{"compound": "hexagonal Pd3Mn3Si2Ge", "space_group": "#174", "method": "GGA-PBE", "remark": "doubtful: it includes the strain energy of another functional's geometry", "ΔH_f [eV/atom]": -0.33}
{"compound": "monoclinic ordered CdSe0.5S0.5", "space_group": "#8", "method": "PET-OMAD-S (machine-learned potential)", "ΔH_f [eV/atom]": -0.60}
{"compound": "monoclinic VTi2HfO8", "space_group": "#3", "method": "LDA", "remark": "doubtful: it includes the strain energy of another functional's geometry", "ΔH_f [eV/atom]": -3.27}
{"compound": "PtCuAl2", "space_group": "P21", "method": "GGA-PBEsol", "ΔH_f [eV/atom]": -0.65}
{"compound": "HfZr3Se8", "space_group": "C222", "method": "r²SCAN", "ΔH_f [eV/atom]": -1.43}
{"compound": "gamma-indium monoselenide", "space_group": "#160", "lab value": "formation enthalpy -118 kJ/mol (at 298 K)", "method": "rev-vdW-DF2", "remark": "doubtful: it includes the strain energy of another functional's geometry", "ΔH_f [eV/atom]": -0.48}
{"compound": "monoclinic ordered Ge1.5Si1.5N4", "space_group": "#6", "method": "MACE-MPA-0 (machine-learned potential)", "ΔH_f [eV/atom]": -0.63}
{"compound": "Ti2Ni2GeSi", "space_group": "P21/m", "method": "GGA-PBEsol", "ΔH_f [eV/atom]": -0.83}
{"compound": "cubic nickel disilicide", "space_group": "#225", "lab value": "formation enthalpy -86.5 kJ/mol (298 K)", "method": "r²SCAN", "ΔH_f [eV/atom]": -0.35}
{"compound": "triclinic ordered YTa0.5Nb0.5O4", "space_group": "#1", "method": "LAK", "remark": "doubtful: it includes the strain energy of another functional's geometry", "ΔH_f [eV/atom]": -3.49}
{"compound": "rhombohedral Bi7PdPt3Sb", "space_group": "#146", "method": "MACE-MPA-0 (machine-learned potential)", "ΔH_f [eV/atom]": -0.28}
{"compound": "SrCaSnPbO6", "space_group": "I-4", "method": "SCAN", "remark": "doubtful: it includes the strain energy of another functional's geometry", "ΔH_f [eV/atom]": -2.20}